Calculated properties

Compound & Symmetry & System & Theory & Remark & Result & experiment \\
\hline
rhombohedral ScAl$_3$O$_6$ & No. 146 & - & DFT (PBEsol) & - & ΔH$_f$ -3.20 eV atom⁻¹ & - \\
AlTaO4 & Pbcn & +1% biaxial strain in the (001) plane, other dimensions held & HSE06 hybrid DFT & - & calculated smallest direct gap 4.909 eV & - \\
hexagonal Ca$_3$SeTe$_2$ & No. 187 & - & DFT (PBEsol) & - & compression modulus 43 GPa & - \\
hexagonal Mo$_3$SnSe$_8$ & No. 187 & - & GFN1-xTB (tight binding) & doubtful: it relaxed to a cell whose proportions differ from the given one's by over 8% & average volume per atom 19.9 Å³/atom & - \\
P2-type NaCoO$_2$ & - & - & DFT (PBEsol) & - & ΔH$_f$ -1.39 eV atom⁻¹ & - \\
tetragonal Ca$_2$BiNbO$_6$ & No. 123 & - & SevenNet-0 (machine-learned potential) & - & average volume per atom 15.1 Å³/atom & - \\
monoclinic Hf$_4$PtSi$_3$ & No. 6 & - & MACE-MPA-0 (machine-learned potential) & - & average volume per atom 17.6 Å³/atom & - \\
hexagonal CoPt & No. 194 & no spin & DFT-LDA & doubtful: it includes the strain energy of another functional's geometry & ΔE vs. the FM-initialized calculation 271.4 meV per Co atom & - \\
cubic TiSiO$_4$ & No. 216 & - & LAK & - & lowest zone-center optical phonon frequency (negative if imaginary) -40.43 cm-1 & - \\
ZrSnSe$_4$ & - & free-standing 2D crystal & DFT (PBEsol) & - & avg. NN distance r$_{NN}$ 2.685 Å; thickness between the outermost atoms 3.198 Å; cell parameter a 3.716 Å; cell length b 6.686 Å; average Sn-site bond length (6 nearest neighbors) 2.723 Å & - \\
In2TeSe & R3m & - & PET-OMat-S+D3(BJ) (machine-learned potential) & - & C$_{44}$ 8.90 GPa; ν$_{VRH}$ 0.292 & - \\
CdZnW2O8 & P2 & - & PBEsol+U & - & average volume per atom 11.7 Å³/atom & - \\
tetragonal Pb$_2$SnTiO$_6$ & No. 123 & - & LAK & - & ΔH$_f$ -2.19 eV atom⁻¹ & - \\
MnP-type NiSi & Pnma & - & GFN1-xTB (tight binding) & doubtful: it relaxed to a cell whose proportions differ from the given one's by over 8% & average volume per atom 13.9 Å³/atom & volume 12.15 Å³/atom (diffraction) \\
cubic Fe$_4$N & No. 221 & - & DFT (PBEsol) & - & DOS near E$_F$ (about ±0.2 eV) 1.207 states/eV per atom; spin polarization around the Fermi energy -35.66 %; largest local spin magnetic moment μ$_{spin}$ 2.945 μ_B & ordered moment 2.98 μB (E2_1 cubic, for Fe, 1a site) \\
tetragonal CePbCuO$_4$ & No. 107 & - & LAK & doubtful: it includes the strain energy of another functional's geometry & ΔH$_f$ -2.22 eV atom⁻¹ & - \\
hexagonal NbMoS$_2$Se$_2$ & No. 187 & - & PBE+D3(BJ) & - & cell parameter a 3.290 Å; cell length c 12.22 Å; calculated density 5.958 g cm⁻³; avg. NN distance r$_{NN}$ 2.496 Å; shortest bond length from S to its first coordination sphere 2.463 Å; first-shell S bond distance (max.) 2.463 Å & - \\
hexagonal Co$_6$ZrSiGe$_5$ & No. 183 & at 5 GPa & MACE-MPA-0 (machine-learned potential) & - & average volume per atom 12.8 Å³/atom & - \\
monoclinic ordered MoS$_{1.25}$Se$_{0.75}$ & No. 6 & - & PBE+D3(BJ) & - & ΔH$_f$ -0.88 eV atom⁻¹ & - \\
In$_2$GaSe$_2$S & - & free-standing 2D crystal, -0.75% uniaxial strain along a shortest lattice vector & DFT (PBEsol) & - & energy difference ΔE with respect to the unstrained lattice 0.367 meV/atom; σ$_{2D}$ (uniaxial, tensile positive) -0.440 N/m & - \\
trigonal HfSSe & No. 156 & +3% shear strain between [0001] and [1-100] & rev-vdW-DF2 & without LO-TO splitting & highest-frequency Γ mode without LO–TO splitting 299 cm-1 & - \\
orthorhombic ordered Ge$_{0.5}$Si$_{0.5}$O$_2$ & No. 65 & - & rSCAN & - & calculated bandgap 3.88 eV & - \\
hexagonal Ta$_3$SeI$_7$ & No. 186 & at 4 GPa & PBE0@PBE & - & calculated bandgap 1.84 eV & - \\
trigonal Ag$_2$CuAl & No. 156 & on the lattice of Ag2CuSn & DFT (PBE) & - & calculated bandgap 0.00 eV & - \\